With GGA-PBEsol, we obtain for Nb₁₁W (Cmmm) an atomic volume of 17.3 Å^3/atom.

With HSE06, we obtain for Rh₃IrAl₄ (P4/mmm) (under an applied pressure of 5 GPa) an atomic volume of 12.9 Å^3/atom.

With BEEF-vdW, we obtain for stannite Cu₂ZnSnS₄ (ε_[110] = +2.25%, uniaxial) an atomic volume of 21.1 Å^3/atom. Measurements on unstrained Cu2ZnSnS4 (I-4) find a volume of 20.02 Å³/atom (293 K, diffraction).

With r²SCAN, we obtain for SrSiVBiO8 (P3) an atomic volume of 13.3 Å^3/atom.

With GGA-PBEsol, we obtain for Nb₃MoN₄ (P6̄m2) (ε_biax = +1.5% in the (0001) plane) an atomic volume of 10.5 Å^3/atom.

Calculations on Ta₃NbFe₄Co₄Ga₄ (P4̄3m) (under an applied pressure of 2 GPa) with PET-OMat-S (machine-learned potential) yield an atomic volume of 12.9 Å^3/atom.

With r²SCAN, we obtain for LaPtGaSi (Cmcm) an atomic volume of 20.6 Å^3/atom.

Calculations on Pt (Fm3̄m) with MEAM (force field) yield an atomic volume of 15.0 Å^3/atom. Experiment gives it a volume of 15.09 Å³/atom (diffraction).

With GFN1-xTB (tight binding), we obtain for MgTi₂O₄ (Fd3̄m) (ε_biax = -1.2% in the (111) plane) an atomic volume of 9.1 Å^3/atom.

Calculations on NbCo₂ (I4₁/amd) with GGA-PBEsol yield an atomic volume of 12.2 Å^3/atom. In the lab, NbCo2 (Fd-3m) shows a volume of 12.95 Å³/atom (diffraction).

Calculations on MoPt₃Cu₂ (P4/mmm) (ε_biax = +0.5% in the (001) plane) with r²SCAN yield an atomic volume of 14.1 Å^3/atom.

With GGA-PBEsol, we obtain for Au7In2Ga2 (C2/m) (at 10 GPa) (remark: doubtful: the cell's symmetry or starting geometry may have kept it from a lower structure) an atomic volume of 17.9 Å^3/atom.

With GGA-PBEsol, we obtain for K6AsBi (P-6m2) an atomic volume of 40.4 Å^3/atom.

With r²SCAN, we obtain for CaSc₂Pt₃ (P4/mmm) (ε_[001] = +1.5%, uniaxial) an atomic volume of 19.0 Å^3/atom.

With PET-OMAD-S+D3(BJ) (machine-learned potential), we obtain for C₄O₂Se₄ (P2₁/c) (remark: doubtful: it relaxed to a cell whose proportions differ from the given one's by over 8%) an atomic volume of 17.2 Å^3/atom.

With GGA-PBEsol, we obtain for K₂AgAsSeS₃ (Cm) an atomic volume of 26.4 Å^3/atom.